Computed values

## CdZnSSe [P3m1]
HSE06@PBE results
calculated direct gap Eg,dir: 1.526 eV
experiment: Cd0.5Zn0.5S0.5Se0.5 (wurtzite, P63mc): band gap = 2.43 eV (film, 300 K, optical transmission)

## Y2InGaO6 [P-6m2], at 16 GPa
HSE06@PBE results
calculated direct gap Eg,dir: 4.811 eV

## GeSiO4 [Cmmm], using the SnSiO4 cell parameters
HSE06 results
calculated direct gap Eg,dir: 2.716 eV

## Cs2NaYCl6 [Fm-3m], on the lattice of Cs2NaLaCl6
HSE06@PBE results
calculated direct gap Eg,dir: 6.646 eV

## MgZnO2 [Pmc21]
LDA results
calculated direct gap Eg,dir: 2.059 eV
experiment: MgZnO2 (alloy, P63mc): band gap = 4.5 eV (film)

## Be2GaN2Cl [P-6m2]
GW (G0W0@PBE) results
calculated direct gap Eg,dir: 2.909 eV

## MgGaAlO4 [Imma]
HSE06@PBE results
calculated direct gap Eg,dir: 5.694 eV

## Li2ZrWO6 [R3], ε_biax = -0.5% in the (0001) plane
HSE06@PBE results
calculated direct gap Eg,dir: 5.121 eV